When ordered Hg0.25Zn0.75Te [I-42m] is calculated with DFT-r2SCAN, the atomic volume is 30.1 Å^3/atom.

We ran DFT-r2SCAN on sodium wolframate (Na2WO4) [C2/c] and found that its atomic volume is 14.2 Å^3/atom. Experimentally, Na2WO4 (Fd-3m) has a volume of 13.59 Å³/atom (298 K, diffraction).

We ran DFT-PBEsol on SrLaNiCuGe2N2 [Pmm2] and found that its atomic volume is 16.0 Å^3/atom.

We ran DFT-r2SCAN on Y6ThSe8 [Fm-3m] and found that its atomic volume is 25.4 Å^3/atom.

When Na2Co5O10 [P-1] is calculated with r2SCAN+U+rVV10, the atomic volume is 11.0 Å^3/atom.

When KCuSc2Se4 [Cmcm] is calculated with r2SCAN+rVV10, the atomic volume is 22.7 Å^3/atom.

When Na2BiNbO6 [R3] is calculated with DFT-r2SCAN, the atomic volume is 13.6 Å^3/atom.

We ran r2SCAN+rVV10 on CsCuZnHfS4 [Ama2] and found that its atomic volume is 26.0 Å^3/atom.

We ran HSEsol on SrCu16Be7SnSi7Te32 [P-42m] and found that its atomic volume is 25.4 Å^3/atom.

When Ca6Zr7Tc(BO3)14 [P1] is calculated with DFT-r2SCAN, the atomic volume is 11.2 Å^3/atom.

We ran DFT-r2SCAN on Co36IrB35 [P1] and found that its atomic volume is 7.8 Å^3/atom.

We ran DFT-r2SCAN on tantalum heminitride (Ta2N) [P-3m1] and found that its atomic volume is 13.3 Å^3/atom.

We ran DFT-r2SCAN on Ti5C4As [P6_3/mmc] and found that its atomic volume is 11.3 Å^3/atom.

We ran DFT-r2SCAN on Y2(AsO4)(PO4) [I-4m2] and found that its atomic volume is 12.6 Å^3/atom.

We ran DFT-PBEsol on Y8Ir [P-3m1] and found that its atomic volume is 30.1 Å^3/atom.

When Zn5Ga16Sn3SbAs23 [P1] is calculated with DFT-r2SCAN, the atomic volume is 23.6 Å^3/atom.

We ran r2SCAN+rVV10 on Cu29Se4 [P4mm] and found that its atomic volume is 13.0 Å^3/atom.

We ran DFT-r2SCAN on Zr3B4Bi2 [P-6m2] and found that its atomic volume is 16.7 Å^3/atom.

When t-lithium manganese dioxide is calculated with r2SCAN+U, the atomic volume is 9.2 Å^3/atom. When LiMnO2 (I41/amd) is measured, the volume is 9.22 Å³/atom (diffraction).

We ran DFT-r2SCAN on Mg4Hg2O3 [P-3m1] and found that its atomic volume is 13.1 Å^3/atom.

We ran DFT-r2SCAN on orthorhombic palladium monogermanide and found that its atomic volume is 16.1 Å^3/atom. Experimentally, it has a volume of 15.75 Å³/atom (diffraction).

When CaZr(SO4)F4 [I-4] is calculated with DFT-HSE06, the atomic volume is 12.8 Å^3/atom.

We ran r2SCAN+rVV10 on Pd2Pt5Bi [I4/mmm] and found that its atomic volume is 16.0 Å^3/atom.

We ran r2SCAN+rVV10 on Na3VSe4 [P2_1/c] and found that its atomic volume is 25.3 Å^3/atom.